{"compound": "Hf₂N₂S", "space_group": "P3̄m1", "system": "under an applied pressure of 12 GPa", "method": "GLLB-SC", "calculated smallest direct gap [eV]": 3.045}
{"compound": "zinc-blende InP", "space_group": "F-43m", "system": "-2.4% uniaxial strain along [110]", "method": "PBE+D3", "calculated smallest direct gap [eV]": 0.565, "expt.": "unstrained InP (F-43m): band gap = 1.35 eV (300 K)"}
{"compound": "MgAgAs-type TiPtGe", "method": "DFT (LDA)", "calculated smallest direct gap [eV]": 1.812}
{"compound": "GaSb-I", "method": "PBE0", "calculated smallest direct gap [eV]": 1.643, "expt.": "band gap = 0.7 eV (cubic, 300 K)"}
{"compound": "CuAu-ordered GaAlAs₂", "system": "-0.8% [001] uniaxial strain", "method": "HSE06@PBE", "calculated smallest direct gap [eV]": 1.809}
{"compound": "In₂GaP₂As", "space_group": "I4̄m2", "method": "HSE06@PBE", "calculated smallest direct gap [eV]": 1.130}
{"compound": "Ga2AlN3", "space_group": "P3m1", "system": "+1% biaxial strain in the (0001) plane", "method": "GLLB-SC", "calculated smallest direct gap [eV]": 3.738, "expt.": "Ga2AlN3 (alloy, P63mc): band gap = 4.09 eV (film, photoluminescence peak)"}
{"compound": "CuInTe2", "space_group": "I-42d", "method": "PBEsol0", "calculated smallest direct gap [eV]": 1.126, "expt.": "band gap = 0.95 eV"}
{"compound": "MgZnO₂", "space_group": "P6̄m2", "system": "+2% biaxial (0001) strain at constant perpendicular cell length", "method": "GLLB-SC", "calculated smallest direct gap [eV]": 3.628, "expt.": "MgZnO2 (alloy, P63mc): band gap = 4.5 eV (film)"}
{"compound": "NaCl-type SrS", "system": "ε_biax = +0.75% in the (001) plane", "method": "HSE06@PBE", "calculated smallest direct gap [eV]": 4.004, "expt.": "unstrained SrS (NaCl structure, Fm-3m): smallest direct gap = 4.83 eV (2 K, at X)"}
{"compound": "zinc-blende HfC", "method": "HSEsol", "remark": "doubtful: the step to a band edge, which was taken from another method's bands, may not hold here", "calculated smallest direct gap [eV]": 0.903}
{"compound": "Ca₂ZnN₂", "space_group": "I4/mmm", "system": "+1.6% biaxial (001) strain at constant perpendicular cell length", "method": "DFT-PBEsol", "calculated smallest direct gap [eV]": 1.030, "expt.": "unstrained Ca2ZnN2 (crystalline Ca2ZnN2, I4/mmm): smallest direct gap = 1.9 eV (powder)"}
{"compound": "rock-salt CaSe", "system": "+0.75% [001] uniaxial strain", "method": "GW (G₀W₀@PBE)", "calculated smallest direct gap [eV]": 4.632, "expt.": "unstrained CaSe (NaCl structure, Fm-3m): smallest direct gap = 4.9 eV (2 K, at X)"}
{"compound": "zinc-blende ZnSe", "system": "-2.4% biaxial (001) strain at constant perpendicular cell length", "method": "GW (G₀W₀@PBE)", "calculated smallest direct gap [eV]": 2.599, "expt.": "unstrained ZnSe (F-43m): band gap = 2.69 eV (bulk, UV-Vis absorption)"}
{"compound": "GaBP₂", "space_group": "P4̄m2", "method": "DFT (LDA)", "calculated smallest direct gap [eV]": 0.620}
{"compound": "antiperovskite Sr₃NSb", "space_group": "Pm3̄m", "method": "HSE06@PBE", "calculated smallest direct gap [eV]": 1.153, "expt.": "band gap = 1.15 eV (powder, diffuse reflectance)"}
{"compound": "TlInS₂-II", "method": "hybrid DFT (HSE06)", "calculated smallest direct gap [eV]": 1.838, "expt.": "TlInS2 (layered, C2/c): smallest direct gap = 2.58 eV (10 K, absorption and reflection spectroscopy)"}
{"compound": "C", "space_group": "Fd-3m", "system": "+2% biaxial strain in the (001) plane", "method": "GW (G₀W₀@PBEsol)", "calculated smallest direct gap [eV]": 6.782, "expt.": "unstrained C (diamond, Fd-3m): smallest direct gap = 7.02 eV (single crystal, 295 K, type IIb, optical)"}
{"compound": "delta-HAlO₂", "space_group": "Pmn2₁", "system": "ε_biax = +3% in the (001) plane", "method": "GW (G₀W₀@PBE)", "calculated smallest direct gap [eV]": 8.091}
{"compound": "chalcopyrite AgInS₂", "space_group": "I4̄2d", "method": "DFT-PBE", "calculated smallest direct gap [eV]": 0.326, "expt.": "band gap = 1.9 eV (chalcopyrite)"}
{"compound": "nitratine (NaNO₃)", "system": "under an applied pressure of 2.5 GPa", "method": "HSE06@PBE", "calculated smallest direct gap [eV]": 5.567}
{"compound": "rock-salt NaF", "space_group": "Fm-3m", "system": "+1% biaxial strain in the (001) plane", "method": "HSE06@PBE", "calculated smallest direct gap [eV]": 8.341, "expt.": "unstrained NaF (Fm-3m): band gap = 11.5 eV"}
{"compound": "LiGaO₂", "space_group": "I4₁/amd", "method": "HSE06@PBE", "calculated smallest direct gap [eV]": 5.351, "expt.": "LiGaO2 (Pna21): optical gap = 5.6 eV (at an unstated temperature, on a sample made by ion exchange)"}
{"compound": "SrP", "space_group": "P6̄2m", "method": "hybrid DFT (HSE06)", "calculated smallest direct gap [eV]": 1.849}
{"compound": "BAl₂As₂Sb", "space_group": "I4̄m2", "method": "PBE0@PBE", "calculated smallest direct gap [eV]": 1.692}
{"compound": "ScGaN₂", "space_group": "P3m1", "method": "hybrid DFT (HSE06)", "calculated smallest direct gap [eV]": 3.559}
{"compound": "Ga₃P₂Sb", "space_group": "P3m1", "method": "hybrid DFT (HSE06)", "calculated smallest direct gap [eV]": 0.509, "expt.": "Ga3P2Sb (alloy, F-43m): band gap = 1.7 eV (film, spectroscopic ellipsometry)"}
{"compound": "InAlP2", "space_group": "P3m1", "system": "-0.8% biaxial strain in the (0001) plane", "method": "HSE06@PBE", "calculated smallest direct gap [eV]": 2.418, "expt.": "Al0.5In0.5P (alloy, F-43m): smallest direct gap = 2.69 eV (film, 5 K)"}
{"compound": "B₂NP", "space_group": "P3m1", "system": "under an applied pressure of 4.5 GPa", "method": "revPBE", "calculated smallest direct gap [eV]": 0.907}
{"compound": "rock-salt RbI", "space_group": "Fm-3m", "system": "at 1 GPa", "method": "DFT-PBEsol", "calculated smallest direct gap [eV]": 3.939, "expt.": "RbI (rocksalt, Fm-3m) at ambient pressure: band gap = 6.1 eV"}
{"compound": "KAs₄O₆Br", "space_group": "P6/mmm", "system": "with the lattice vectors of KAs₄O₆Cl", "method": "MS2", "calculated smallest direct gap [eV]": 3.633}
{"compound": "KYS₂", "space_group": "R3̄m", "system": "ε_biax = +1.5% in the (0001) plane", "method": "DFT-PBEsol", "calculated smallest direct gap [eV]": 2.926}